Calculated properties

With GGA-PBEsol, we obtain for wurtzite BeO in P63mc (-1% biaxial strain in the (0001) plane) a volume per atom of 6.8 A^3/atom. In experiments on unstrained BeO (P63mc), the volume is 6.90 Å³/atom (diffraction).
Calculations on NiAs-type rhodium monotelluride with AM05 (remark: doubtful) yield a mean carrier speed at the Fermi energy of 4.736 10⁵ m/s.
With GGA-PBEsol, we obtain for BAlSb2 in R3m, No. 160 an elastic modulus C33 of 162.8 GPa, an elastic modulus C44 of 34.86 GPa, an isotropic Poisson ratio (VRH) of 0.256, an empirically predicted hardness HV of 5.888 GPa, a longitudinal acoustic velocity (polycrystalline average) of 4.887 km/s and an aggregate shear-wave velocity VS of 2.798 km/s.
With LDA (VWN), we obtain for B2 LaAg a near-Fermi-level density of states (DOS, window half-width ≈ 0.2 eV) of 1.090 states/eV per atom and a mean carrier speed at the Fermi energy of 4.466 10⁵ m/s.